Simulation summary

orthorhombic CuNa4I5 (Immm, no. 71) / DFT (r2SCAN) / calculated lowest direct bandgap: 2.130 eV
hexagonal CaBaPH (P63mc, no. 186) / TASK / calculated lowest direct bandgap: 2.987 eV
trigonal Sn4Ge7Si (P3m1, no. 156), -3% biaxial strain in the (0001) plane, other dimensions held / BLYP / calculated band gap E_g: 0.0 eV
MgSbTe2Br (C2/m), on the lattice of MgSbSe2Br / DFT (PBEsol) / lowest zone-center optical phonon frequency (negative if imaginary): 34.66 cm^-1
tetragonal Pd2CaAs4 (I4/mmm, no. 139) / hybrid DFT (HSE06) / mean atomic volume: 23 Å^3/atom
tetragonal Ru2BaP2 (I4/mmm, no. 139) / PET-OMAD-S (machine-learned potential) (remark: without LO-TO splitting) / ω_max(Γ): 372 cm^-1
rhombohedral SnPb3Te4 (R-3m, no. 166) / DFT (r2SCAN) (remark: without LO-TO splitting) / ω_max(Γ): 126 cm^-1; vs measured: Sn0.25Pb0.75Te (alloy, Fm-3m): highest zone-centre phonon = 35.7 cm⁻¹ (film, 300 K, infrared reflectivity)
tetragonal bismuth oxyselenide (I4/mmm, no. 139), +0.5% uniaxial strain along [100] / DFT (r2SCAN) / E_strained − E_unstrained: 0.196 meV atom⁻¹ / uniaxial stress (+ tensile, − compressive): 0.657 GPa